We ran SG4 on the Cu-Sn compound Cu3Sn in P63/mmc, hexagonal and found that its electronic DOS in a window of about ±0.2 eV centered on the Fermi energy is 0.259 states/eV per atom. In the lab, unstrained Ti2Sn (P63/mmc) shows a volume of 17.81 Å³/atom (diffraction). When Ti2Sn in P63/mmc (-2.4% biaxial strain in the (10-10) plane) is calculated with PBEsol, the volume is 17.2 A^3/atom. When Hf5Tl2N3 (hafnium thallium nitride) in R-3m, rhombohedral is calculated with PBEsol, the E_form is -1.25 eV per atom. We ran OFR2 on Rb2MoOCl5 in I4mm, tetragonal (+2% biaxial strain in the (110) plane, other dimensions held) (remark: doubtful) and found that its hole eff. mass (directional harmonic avg.) is 2.499 mₑ. We ran r2SCAN on Pt3ZnPbSb in P1 and found that its volume is 19.7 A^3/atom. We ran PBEsol on HfMoCN in R3m and found that its volume is 10.9 A^3/atom. We ran PBEsol+DMFT on Fe3Ge (iron germanide) in Pm-3m, cubic (+3% biaxial strain in the (001) plane, other dimensions held) and found that its largest paramagnetic-state d-shell local moment at long times is 2.074 Bohr magnetons and its max. instantaneous d moment is 2.478 Bohr magnetons. We ran PET-OMat-S (machine-learned potential) on FeZn5 in Cmmm and found that its GH is 36.84 GPa, its E_Hill is 98.02 GPa, its Poisson's ratio (Voigt–Reuss–Hill average) is 0.330, its longitudinal wave velocity of the polycrystalline aggregate is 4.361 km/s, its polycrystalline transverse sound velocity is 2.195 km/s and its Debye temperature (elastic) is 305.1 K. When ZrW2MoC4 (zirconium tungsten molybdenum carbide) in C2/m, monoclinic is calculated with MACE-MPA-0 (machine-learned potential), the minimum optical phonon frequency ω_min at the Γ point (imaginary modes negative) is -63.49 cm-1. We ran PBEsol on HfAuGeSi in P4/nmm, tetragonal and found that its volume is 17.1 A^3/atom. When Ti2Co3NiSiGe3 in P1 is calculated with r2SCAN, the unit-cell parameter a is 5.179 Å, the lattice parameter b is 5.181 Å, the c is 5.635 Å, the mass density is 7.136 g/cc, the mean nearest-neighbour distance is 2.341 Å and the shortest center-to-vertex distance in the Ti coordination polyhedron is 2.790 Å. We ran r2SCAN on SrCaFePbO6 in F-43m, cubic and found that its electronic DOS in a window of about ±0.2 eV centered on the Fermi energy is 0.111 states/eV per atom, its spin polarisation near the Fermi level is 87.53 % and its maximum site-projected spin moment is 3.427 Bohr magnetons. As measured, Ga (Cmce) has a density of 5.904 g/cm³ (near STP). When Ga in Pa-3, cubic is calculated with r2SCAN, the unit-cell parameter a is 5.270 Å, the mass density is 6.327 g/cc, the mean nearest-neighbour distance is 2.784 Å and the min. NN distance for Ga is 2.784 Å. When NaLiSc2S4 (sodium lithium scandium sulfide) in P3m1, trigonal (at 16 GPa) is calculated with HSE06, the calculated electronic band gap is 1.97 eV. We ran LDA on Sr4Te3 (strontium telluride) in R-3m, rhombohedral and found that its volume is 37.8 A^3/atom. We ran TM on the Ir-Cd-Ga compound Ir2CdGa in Fm-3m, cubic and found that its electronic DOS in a window of about ±0.2 eV centered on the Fermi energy is 0.277 states/eV per atom and its average band velocity magnitude at EF is 8.570 10⁵ m/s. When SrTiB4 (strontium titanium boride) in P6/mmm, hexagonal is calculated with MACE-MPA-0 (machine-learned potential), the c44 is 126.2 GPa, the Poisson's ratio (Voigt–Reuss–Hill average) is 0.172, the longitudinal wave velocity of the polycrystalline aggregate is 8.891 km/s, the polycrystalline transverse sound velocity is 5.595 km/s and the Debye temperature (elastic) is 834.9 K. We ran r2SCAN on YAlGeO5 in Pbam, orthorhombic (+3% biaxial strain in the (010) plane) and found that its E(ε) − E(0) is 19.37 meV/atom and its average in-plane normal stress (+ tensile, − compressive) is 9.473 GPa. When MgRu2CoC (magnesium ruthenium cobalt carbide) in P4/mmm, tetragonal is calculated with r2SCAN, the volume is 12.2 A^3/atom. We ran PBEsol on Ti2Cr6C4AsP3 in Cm, monoclinic and found that its E_form is -0.47 eV per atom. When Sn4HfZr3S12 in Pm is calculated with PBEsol, the E_form is -1.16 eV per atom. In experiments on PdFe (P4/mmm), the ordered moment is 2.9 μB (for Fe, neutron diffraction). When PdFe in Pm-3m is calculated with LDA (remark: not the ground state), the electronic DOS in a window of about ±0.2 eV centered on the Fermi energy is 1.495 states/eV per atom, the average band velocity magnitude at EF is 2.656 10⁵ m/s, the spin polarisation near the Fermi level is -87.20 % and the maximum site-projected spin moment is 3.032 Bohr magnetons. We ran BEEF-vdW on PtCo2 in Fd-3m and found that its E_form is -0.01 eV per atom. When La6Bi3PSe2 in C2/m, monoclinic is calculated with PBEsol, the electronic DOS in a window of about ±0.4 eV centered on the Fermi energy is 0.402 states/eV per atom, the GH is 33.89 GPa, the E_Hill is 86.32 GPa, the Poisson's ratio (Voigt–Reuss–Hill average) is 0.273, the longitudinal wave velocity of the polycrystalline aggregate is 3.842 km/s and the polycrystalline transverse sound velocity is 2.146 km/s.